Within r2SCAN+U, Cs₃NiO₄ (space group P1̄) is found to have a formation energy of -1.19 eV/atom. Within r2SCAN, copper thiophosphate (Cu₃PS₄) (space group I4̄2m) (remark: the crystal is unstable) is found to have an energy given off on taking up O2 of 4.94 eV per molecule. intermetallic Cs₃AgSn₄ (space group Pmmn) was studied in PBE, where its theoretical band gap equals 0.72 eV. Experimentally, CeIr2Ge2 (P4/nmm) has a volume of 18.14 Å³/atom (diffraction). the cerium iridium germanide CeIr₂Ge₂ (space group P4/nmm) was studied in r2SCAN, where its volume equals 18.2 Å³/atom. the thallium tin fluoride TlSnF₃ (space group R3m) was studied in r2SCAN+rVV10, where its net magnetic moment equals 0.00 μB/atom. Within r2SCAN, the beryllium molybdenum nitride BeMoN₂ (space group P6₃mc) is found to have a volume of 8.8 Å³/atom. Within r2SCAN, the barium titanium vanadium oxide Ba₂TiVO₆ (space group P4/mmm) is found to have a density of 6.25 g/cm³, an energy above competing phases of 48 meV/atom, a cohesive energy of 6.22 eV/atom and a states at Fermi level of 0.16 per eV per atom. In the lab, Cs3Sb (phase not stated) shows a density of 4.54 g/cm³ (X-ray density). Within PBE, cesium antimonide (Cs₃Sb) (space group P6₃/m) is found to have a density of 3.22 g/cm³, an energy above competing phases of 7 meV/atom, a cohesive energy of 1.58 eV/atom and a states at Fermi level of 0.24 per eV per atom. MgFeO3 (space group R3) was studied in r2SCAN, where its volume equals 9.6 Å³/atom. AA-stacked graphite (carbon) was studied in r2SCAN+D3, where its net magnetic moment equals 0.00 μB/atom. Within r2SCAN, the sodium molybdenum oxide NaMo₄O₆ (space group P4/mbm) is found to have a volume of 11.8 Å³/atom. the thorium iron germanide ThFe₂Ge₂ (space group I4/mmm) was studied in r2SCAN, where its size of the spin polarisation at Fermi level equals 0.0 %. When RbFeS2 (C2/c) is measured, the density is 3.21 g/cm³ (X-ray density, X-ray diffraction). the rubidium iron sulfide RbFeS₂ (space group C2/c) was studied in r2SCAN+rVV10, where its density equals 3.27 g/cm³ and its cohesive energy equals 4.03 eV/atom. GaBa₂SbO₆ (space group Fm3̄m) was studied in an optimally tuned hybrid (PBE-based, with a spin-orbit correction), where its theoretical excess of the least direct gap over the band gap, by the optimally tuned hybrid equals 0.00 eV. Re₃N₃F₁₄ (space group P1) was studied in r2SCAN, where its net magnetic moment equals 0.00 μB/atom. the calcium yttrium copper sulfide Ca₂YCuS₄ (space group C2/m) was studied in r2SCAN, where its volume equals 21.6 Å³/atom. the potassium copper zirconium sulfide K₂Cu₂ZrS₄ (space group P4₂/mcm) was studied in PBE, where its formation energy equals -1.07 eV/atom. In the lab, MnCl2 (R-3m) shows a formation enthalpy of -482.3 kJ/mol, or -1.666 eV/atom (298 K). Within r2SCAN+U, manganese(II) chloride (MnCl₂) (space group Pn3̄m) is found to have a formation energy of -1.47 eV/atom. SiCO4 (space group I-4) was studied in HSE06, where its theoretical band gap equals 9.17 eV. Within HSE06, Cs2BiIO6 (space group Fm-3m) is found to have a theoretical least direct gap of 2.65 eV. the cadmium iron indium sulfide CdFeInS₄ (space group P3m1) was studied in r2SCAN, where its gain of the lowest order found, collinear or not, over the try's own equals 1.7 meV per magnetic atom, its gain of a non-collinear order with the crystal held equals 20.5 meV per magnetic atom, its angle between the nearest spins that lie on no one line equals 120 °, its gain of a non-collinear order over the lowest collinear one equals 1.7 meV per magnetic atom, its gain of a non-coplanar order over the lowest flat or collinear one equals 0.0 meV per magnetic atom and its lead of the lowest order, collinear or not, over parallel spins equals 348 meV per magnetic atom. Within r2SCAN, the silver palladium bromide Ag₂PdBr₆ (space group P3̄1c) is found to have a volume of 26.7 Å³/atom. NbI₂Br₂ (space group Cm) was studied in r2SCAN+rVV10, where its volume equals 32.8 Å³/atom. the sodium nickel oxide NaNi₂O₄ (space group P2/m) was studied in r2SCAN+U, where its density equals 4.86 g/cm³ and its energy above competing phases equals 139 meV/atom.